Calculated properties

When Hg₂P₂Se₆ [C2/c] is calculated with DFT (r2SCAN), the computed smallest valence-to-conduction band separation at the same k-point is 1.38 eV.
We ran DFT (PBE) on V₂O₅ (vanadium(V) oxide) [Pmmn] and found that its computed smallest valence-to-conduction band separation at the same k-point is 2.35 eV. When V2O5 (Pmmn) is measured, the smallest direct gap is 2.3 eV (powder, diffuse reflectance).
When MgSiTe₃ [C2/m] is calculated with hybrid DFT (HSE06), the computed smallest valence-to-conduction band separation at the same k-point is 1.50 eV.
When LaSrO₂F [P3m1] is calculated with hybrid DFT (HSE06), the computed smallest valence-to-conduction band separation at the same k-point is 5.61 eV, the density is 5.43 g/cm3 and the decomposition energy ΔEd (compound minus competing phases) is 76 meV/atom.
When LiYS2 [Cmmm] is calculated with hybrid DFT (HSE06), the computed smallest valence-to-conduction band separation at the same k-point is 2.76 eV, the density is 3.24 g/cm3 and the decomposition energy ΔEd (compound minus competing phases) is 26 meV/atom.
We ran hybrid DFT (HSE06) on GaOI [Pca2₁] and found that its computed smallest valence-to-conduction band separation at the same k-point is 1.89 eV.
When TiMgS₂Cl₂ [P3̄m1] is calculated with hybrid DFT (HSE06), the computed smallest valence-to-conduction band separation at the same k-point is 1.32 eV.
When ordered MnSe₀.₂₅S₀.₇₅ [P4̄3m] is calculated with hybrid DFT (HSE06), the computed smallest valence-to-conduction band separation at the same k-point is 3.22 eV.
When AuLiBr₂ [R3̄m] is calculated with hybrid DFT (HSE06), the computed smallest valence-to-conduction band separation at the same k-point is 3.96 eV.
When PbO [Pmn21] is calculated with r²SCAN+rVV10, the computed smallest valence-to-conduction band separation at the same k-point is 2.33 eV. Experimentally, PbO (P4/nmm) has a smallest direct gap of 2.84 eV (300 K, optical absorption).
We ran hybrid DFT (HSE06) on brucite (magnesium hydroxide) and found that its computed smallest valence-to-conduction band separation at the same k-point is 6.28 eV.
When Re₃SiAs₆ [Fmm2] is calculated with hybrid DFT (HSE06), the computed smallest valence-to-conduction band separation at the same k-point is 1.06 eV.
When RbNa2BO3 [Pmmn] is calculated with hybrid DFT (HSE06), the computed smallest valence-to-conduction band separation at the same k-point is 5.11 eV.
When MgNaAs [P4/nmm] is calculated with hybrid DFT (HSE06), the computed smallest valence-to-conduction band separation at the same k-point is 1.76 eV, the density is 2.95 g/cm3 and the decomposition energy ΔEd (compound minus competing phases) is -95 meV/atom.
When CeNaCs₂F₆ [Fm3̄m] is calculated with hybrid DFT (HSE06), the computed smallest valence-to-conduction band separation at the same k-point is 4.27 eV and the density is 4.47 g/cm3.
When Ba₂NaNCl₂ [P3̄m1] is calculated with DFT (PBEsol), the computed smallest valence-to-conduction band separation at the same k-point is 1.22 eV.